formula, symmetry, case, functional, result, experiment
As2Te3, C2/m, "neutral Te vacancy (site 1 of 3), 30-atom cell", HSE06@PBE, calculated widest gap near the Fermi level 0.430 eV, undoped As2Te3 (C2/m): band gap 1.0 eV (298 K)
SnC, "R3m, no. 160", "Ga(Sn) (site 5 of 7), 14.3% Ga-doped", DFT-PBE, calculated widest gap near the Fermi level 1.144 eV; calculated gap between filled and empty levels 0.000 eV, -
ordered Ge0.5Si2.5N4, "I-4, no. 82", "V(Si) (q = 0) (site 2 of 2), 28 atoms per supercell", revPBE, calculated widest gap near the Fermi level 2.604 eV; calculated gap between filled and empty levels 0.000 eV, -
SrH4O3, "Pmc21, no. 26", "Y(Sr), 1 out of 4", PBE+D3(BJ), calculated widest gap near the Fermi level 4.181 eV; calculated gap between filled and empty levels 0.000 eV, -
CdS, "I-4m2, no. 119", "S(i) (q = 0), biaxially strained by -0.5% in the (001) plane, cell of 32 atoms", PBE0@PBE, calculated widest gap near the Fermi level 2.268 eV; calculated gap between filled and empty levels 2.268 eV, undoped CdS (P63mc): band gap 2.45 eV (298 K)
ordered W0.25Mo0.75Se0.5Te1.5, "P3m1, no. 156", "S(Se) (next to 3 W), 1 out of 6", HSE06@PBE, calculated widest gap near the Fermi level 0.657 eV; calculated gap between filled and empty levels 0.657 eV, -
MgZnO2, P-6m2, "N substituting for O (next to 3 Mg and 2 Zn), 25% N", hybrid DFT (HSE06), calculated widest gap near the Fermi level 2.082 eV; calculated gap between filled and empty levels 0.000 eV; net spin moment of the cell 0.999 μB; largest spin moment on one atom 0.544 μB, Mg0.5Zn0.5O (alloy): band gap 4.5 eV (film)
ordered Cd0.75Zn0.25Se, "P-43m, no. 215", "Au(Zn), 1 out of 4", DFT (r2SCAN), calculated widest gap near the Fermi level 0.800 eV; calculated gap between filled and empty levels 0.000 eV, -
Cr2O3, R-3c, "neutral Li interstitial, 40-atom cell", DFT-PBEsol, calculated widest gap near the Fermi level 1.324 eV; calculated gap between filled and empty levels 0.000 eV, undoped Cr2O3 (R-3c): band gap 3.3 eV (mostly optical)
LuScSi2O7, "C2, no. 5", -, DFT-PBEsol, calculated widest gap near the Fermi level 4.512 eV; calculated gap between filled and empty levels 4.512 eV, -
ordered In0.5Al0.5P0.5As0.5, "R3m, no. 160", "V(Al) (q = 0), 28 atoms per supercell", DFT-PBE, calculated widest gap near the Fermi level 0.728 eV; calculated gap between filled and empty levels 0.000 eV, -
ordered Ga0.5Al1.5O3, "R3, no. 146", -, hybrid DFT (HSE06), calculated widest gap near the Fermi level 6.718 eV; calculated gap between filled and empty levels 6.718 eV, "Ga0.5Al1.5O3 (alloy, R-3c): band gap 7.88 eV (film, XPS energy-loss onset)"
α-PbO, -, "V(Pb) (q = 0), biaxially strained by -1.5% in the (001) plane, cell of 32 atoms", DFT (LDA), calculated widest gap near the Fermi level 1.285 eV; calculated gap between filled and empty levels 0.000 eV, "undoped PbO (litharge (α, tetragonal), P4/nmm): band gap 1.9 eV"
GaAs, "I-4m2, no. 119", -3% biaxial strain in the (001) plane, DFT-PBEsol, calculated widest gap near the Fermi level 0.494 eV; calculated gap between filled and empty levels 0.494 eV, unstrained GaAs (phase not stated): band gap 1.43 eV (near room temperature)
MgTiO3, "C2/m, no. 12", "V(O) (q = 0) (3-fold site), 30 atoms per supercell", DFT (r2SCAN), calculated widest gap near the Fermi level 2.201 eV; calculated gap between filled and empty levels 0.109 eV, undoped MgTiO3 (R-3): band gap 3.7 eV (298 K)
LiBC, "P63/mmc, no. 194", -, revPBE+D3(BJ), calculated widest gap near the Fermi level 0.945 eV; calculated gap between filled and empty levels 0.945 eV, -
HfO2, P42/nmc, "neutral O vacancy, 24-atom cell", PBE0@PBE, calculated widest gap near the Fermi level 3.596 eV; calculated gap between filled and empty levels 3.029 eV, "undoped HfO2 (monoclinic, P21/c): band gap 5.7 eV"
Na4BaS2I2, "P4/mmm, no. 123", "Te(I) (4-fold site), 12.5% Te-doped", DFT-PBEsol, calculated widest gap near the Fermi level 2.035 eV; calculated gap between filled and empty levels 0.000 eV, -
tetragonal AgGaS2, -, "Se(S), 1 out of 16", HSE06@PBE, calculated widest gap near the Fermi level 2.147 eV; calculated gap between filled and empty levels 2.147 eV, undoped AgGaS2 (I-42d): band gap 2.75 eV (298 K)
CsRbSnI6, "F-43m, no. 216", "Sb(Sn), 1 out of 4", PBE0, calculated widest gap near the Fermi level 1.423 eV; calculated gap between filled and empty levels 0.679 eV; net spin moment of the cell 1 μB; largest spin moment on one atom 0.041 μB, -
wurtzite AlN, P63mc, "neutral N vacancy, under +1% of biaxial strain in the (0001) plane, 36-atom cell", HSE06+D3(BJ)-ATM, calculated widest gap near the Fermi level 3.723 eV; calculated gap between filled and empty levels 0.000 eV, "undoped AlN (wurtzite, P63mc): band gap 6.02 eV (298 K)"
ordered Si0.5Ge1.5N2O, "P1, no. 1", "C(N) (site 2 of 4), 1 out of 12", DFT-PBE, calculated widest gap near the Fermi level 1.597 eV, -
Al5P2As3, R3m, "neutral As-on-P antisite (site 1 of 2), 40-atom cell", SCAN, calculated widest gap near the Fermi level 1.633 eV; calculated gap between filled and empty levels 1.633 eV, -
ScIn5N6, "R3, no. 146", -, DFT-PBE, calculated widest gap near the Fermi level 0.625 eV; calculated gap between filled and empty levels 0.625 eV, -
spinel Sn3N4, -, "V(N) (q = 0), 28 atoms per supercell", hybrid DFT (HSE06), calculated widest gap near the Fermi level 0.888 eV; calculated gap between filled and empty levels 0.000 eV, "undoped Sn3N4 (γ, spinel, Fd-3m): band gap 1.6 eV (direct, approximate)"
alpha-cristobalite-like CO2, P41212, -, hybrid DFT (HSE06), calculated widest gap near the Fermi level 8.878 eV; calculated gap between filled and empty levels 8.878 eV, -
Li4PbSe2I2, P4/mmm, -, HSE06+D3(BJ), calculated widest gap near the Fermi level 1.463 eV; calculated gap between filled and empty levels 1.463 eV, -
ordered Si0.75Ge0.25, "P-4m2, no. 115", -, DFT (r2SCAN), calculated widest gap near the Fermi level 0.559 eV; calculated gap between filled and empty levels 0.559 eV, -
ordered Mg0.5Cd0.25Zn0.25O, "P4mm, no. 99", "Al(Zn), 1 out of 4", DFT-PBE, calculated widest gap near the Fermi level 0.201 eV; calculated gap between filled and empty levels 0.000 eV, -
ordered Sn0.5Si0.5O2, "Cmmm, no. 65", "Sb(Sn), 1 out of 4", LAK, calculated widest gap near the Fermi level 2.290 eV; calculated gap between filled and empty levels 0.000 eV, -
ordered W0.5Mo0.5S1.25Se0.75, "P3m1, no. 156", "V(S) (q = 0) (site 5 of 5), 36 atoms per supercell", r²SCAN+D3(BJ), calculated widest gap near the Fermi level 0.536 eV; calculated gap between filled and empty levels 0.536 eV, -
MgO, "Fm-3m, no. 225", -, HSE06@PBE, calculated widest gap near the Fermi level 6.635 eV; calculated gap between filled and empty levels 6.635 eV, band gap 7.8 eV